First-principles data

[LDA] 2H-niobium disulphide (remark: doubtful: it includes the strain energy of another functional's geometry): heat of formation = -1.24 eV/atom; vs lab value: NbS2 (phase not stated): formation enthalpy = -356 kJ/mol (298.15 K)
[LAK] Li3Cl2I (space group I4/mmm), (100) surface, 7.8 Å film: E_vac − E_VBM = 5.42 eV
[PBEsol] BiPtSb (space group R3), point defect In_Sb (site 2 of 2), 1 in 8: a = 9.343 Å, c = 11.39 Å, average nearest-neighbor distance at the 4-coordinate dopant site = 2.763 Å, change in cell volume per atom = 0.179 %
[LDA] FeSi-type manganese monosilicide(001) slab, 9.0 Å film: average DOS within approximately ±0.2 eV of the Fermi level = 0.597 states/eV per atom, spin polarization near the Fermi level = -23.61 %, maximum spin magnetic moment on a single atom = 3.118 μB
[PET-OMat-S (machine-learned potential)] SnNi2Li (space group Fm-3m): V/N = 13.4 Å³ per atom; vs lab value: volume = 13.25 Å³/atom (diffraction)
[PBEsol+D3(BJ)] Ca2SeTe(11-20) slab (space group R-3m), 8.7 Å film (remark: doubtful: it includes the strain energy of another functional's geometry): surface energy per unit area = 0.97 J m-2
[PBEsol] Ga3AlAs3Sb (space group Amm2), Pb substituting for Al, 1 in 4: computed electronic gap between occupied and empty levels = 0.000 eV
[LDA] Y2Ti2GeSi (space group P4mm), neutral Ti vacancy, 24-atom cell, from the pure elements: E_form = 2.62 eV
[MACE-MPA-0 (machine-learned potential)] zinc blende indium(III) phosphide (space group F-43m), point defect V_In⁰, 32-atom cell, In-rich: E_form = 2.68 eV
[PBEsol] In4BrCl3, ultrathin sheet: E_vac − E_VBM = 5.01 eV
[PBE] rosiaite-type lead metaantimonate, point defect V_Sb⁰, 27-atom cell (remark: doubtful): cell spin magnetic moment = 0.333 μB, maximum spin magnetic moment on a single atom = 0.041 μB
[PBE] cubic palladium diselenide, point defect Pd_Se⁰, 24-atom cell: average outward displacement of the defect's nearest neighbors = 0.040 Å, maximum displacement of a host atom from its unrelaxed position = 0.177 Å
[PBE] MoW2N3 (space group Cm): V/N = 10.3 Å³ per atom
[LDA] 2H-SnS2 (space group P-3m1), sheet, 2 layers: electron band mass = 0.38 m₀
[mBJ] PZT 50/50 (space group P4mm): harmonic average of the effective mass of holes over crystal directions = 0.651 m₀
[PET-OMat-S (machine-learned potential)] Pb2STe (space group R-3m), (11-20) surface, 6.7 Å film: surface energy per unit area = 0.45 J m-2